First-principles data

## AlB₅N₄P₂ [P3m1]
LDA results
E_form: -0.4 eV atom⁻¹

## Li₅NCl₂ [R3̄m], -1.5% uniaxial deformation along [11̄00]
optB88-vdW results
energy relative to the unstrained structure: 0.839 meV/atom
applied uniaxial stress (σ > 0 for tension): -1.285 GPa

## Li2O [Fm-3m], +2.4% biaxial strain in the (110) plane
WC results
remark: without LO-TO splitting
top zone-centre optical mode: 521 1/cm
measured: unstrained Li2O (antifluorite, Fm-3m): highest zone-centre phonon = 520 cm⁻¹ (powder, Raman spectroscopy)

## Al3PAs2 [I-4m2]
PBE+D3(BJ) results
Debye temperature (elastic): 424.8 K